Simulation summary

| Formula | Symmetry | Case | Theory | Remark | Result | experiment |
|---|---|---|---|---|---|---|
| I-Cu2WS4 | I-42m | sheet, 2 layers | DFT-LDA | - | hole mass (harmonic mean over directions) 0.795 m_e | - |
| tetragonal ThCo2Si2 | I4/mmm | - | DFT (PBEsol) | - | lowest optical phonon at the zone centre (negative if imaginary) 143.1 cm⁻¹ | - |
| MnP-type NiGe | - | (100) slab, 10.6 Å film | DFT (PBE) | - | work function 4.63 eV | - |
| orthorhombic WP2 | Cmc2_1 | (010) slab, 11.1 Å film | DFT-LDA | - | surface energy 1.82 J/m² | - |
| monoclinic InAl3As3Sb | Cm | - | DFT (PBEsol) | - | hole mass (harmonic mean over directions) 0.155 m_e; shear modulus (Hill average) 32.78 GPa; Young's modulus (Hill average) 83.61 GPa; highest zone-centre vibration of the computed cell 356.4 cm⁻¹; Poisson's ratio (Hill average) 0.276; Vickers hardness (empirical estimate) 4.949 GPa | - |
| tetragonal Ag4BrClI2 | I4mm | - | PBE0@PBE | - | calculated band gap 2.81 eV | - |
| β-InSe | P63/mmc | Ge substituting for In, 1 in 16 | DFT-LDA | doubtful | net spin moment of the cell 0.207 μB; largest spin moment on one atom 0.021 μB | - |
| trigonal GaAlNAs | P3m1 | (11-20) slab, 7.1 Å film | r2SCAN meta-GGA | - | ionization potential 5.18 eV | - |
| rhombohedral Ga3AlO6 | R3 | neutral point defect V_Al, 40-atom cell | DFT (PBEsol) | - | net spin moment of the cell 3 μB; largest spin moment on one atom 0.335 μB | - |
| monoclinic In3GaAl4P6As2 | Cm | - | PET-OMAD-S (machine-learned potential) | - | longitudinal speed of sound in a polycrystal 5.473 km/s; transverse speed of sound in a polycrystal 2.964 km/s; elastic Debye temperature 347.4 K | - |
| B1 RbF | - | (001) slab, 11.5 Å film | HSE06 hybrid DFT | - | electron affinity 0.57 eV | - |
| Ti2GeSi3 | C222 | neutral Ge-on-Ti antisite (site 1 of 3), 24-atom cell | DFT (PBEsol) | - | mean outward shift of the defect site's first shell of neighbours 0.097 Å; largest shift of a host atom 0.131 Å | - |
| rhombohedral ScAlN2 | R-3m | neutral point defect V_N (next to 6 Sc), 32-atom cell, from the pure elements | DFT (PBEsol) | doubtful: it includes the strain energy of another functional's geometry | defect formation energy 4.40 eV | - |
| rhombohedral BeZnSe2 | R3m | neutral point defect Be_Zn, 28-atom cell | r2SCAN meta-GGA | - | mean outward shift of the defect site's first shell of neighbours -0.156 Å; largest shift of a host atom 0.164 Å | - |
| monoclinic ZnAl4HfN6 | Cm | - | MACE-MPA-0 (machine-learned potential) | - | energy of formation -1.27 eV per atom | - |
| tetragonal Si2SnGe | P4/mmm | - | AM05 | doubtful: it includes the strain energy of another functional's geometry | energy of mixing from SiSn and SiGe in the Fm-3m structure 54.50 meV/atom | - |
| MnFe6 | C2/m | (100) surface, 8.7 Å film | r2SCAN meta-GGA | - | density of states within about 0.2 eV of the Fermi level 0.815 states/eV per atom; spin polarisation near the Fermi level -5.07 %; largest spin moment on one atom 2.939 μB | - |
| tetragonal HfTi3N4 | P4/mmm | neutral point defect V_Hf, 32-atom cell | DFT (PBEsol) | - | mean outward shift of the defect site's first shell of neighbours 0.028 Å; largest shift of a host atom 0.107 Å | - |
| C54 TiSi2 | Fddd | - | PET-MAD-S 1.6 (machine-learned potential) | - | volume 13.9 Å³ per atom | volume = 14.14 Å³/atom (diffraction) |
| L12 PdAu3 | - | (111) slab, 7.0 Å film | DFT (PBEsol) | - | work function 5.37 eV | - |
| GaAlN2 | P3m1 | neutral N vacancy (site 6 of 6), 48-atom cell, from the pure elements | DFT (PBEsol) | - | defect formation energy 5.74 eV | - |
| hcp Cd | - | (0001) slab, 15.9 Å film | SCAN | doubtful: it includes the strain energy of another functional's geometry | surface energy 0.26 J/m² | Cd (phase not stated): mean surface energy = 0.67 J/m² (573 K) |
| trigonal TaMo3S4Se4 | P3m1 | - | DFT (PBE) | doubtful: it includes the strain energy of another functional's geometry | energy of formation -0.77 eV per atom | - |
| Ga3AlN4 | Cm | neutral H interstitial, 32-atom cell, from the pure elements | DFT (PBE) | doubtful: it includes the strain energy of another functional's geometry | defect formation energy 3.30 eV | - |
| monoclinic Pd3PtGe2Si2 | Pm | - | rSCAN | doubtful: it includes the strain energy of another functional's geometry | energy of mixing from Pd2GeSi and Pt2GeSi in the Pmn21 structure -4.879 meV/atom | - |
| cubic LaIn3 | Pm-3m | point defect Sb_In, 4.17% Sb | DFT-LDA | - | density of states within about 0.4 eV of the Fermi level 0.414 states/eV per atom | - |
| tetragonal Sr4As2O | I4/mmm | (100) slab, 9.6 Å film | DFT (PBEsol) | - | calculated band gap 0.52 eV | - |
| IrCu | P-6m2 | neutral Ir vacancy, 36-atom cell | DFT (PBEsol) | - | mean outward shift of the defect site's first shell of neighbours -0.022 Å; largest shift of a host atom 0.059 Å | - |
| ZnGeCl6 | - | neutral point defect V_Zn in a sheet, 32-atom cell | DFT (PBE) | - | height between the outermost atoms 2.742 Å; mean outward shift of the defect site's first shell of neighbours 0.044 Å; largest shift of a host atom 0.080 Å | - |
| Zr2Ta5C7 | P-1 | V substituting for Ta (site 1 of 3), 1 in 10 | r2SCAN meta-GGA | - | density of states within about 0.4 eV of the Fermi level 0.315 states/eV per atom | - |
| monoclinic Li2PdPt2SN8 | C2/m | - | RPBE | - | density of states within about 0.4 eV of the Fermi level 0.574 states/eV per atom | - |
| tetragonal RuO2 | P4_2/mnm | (001) slab, 7.7 Å film | optB88-vdW | - | work function 4.71 eV | RuO2 (P42/mnm): work function = 4.9 eV |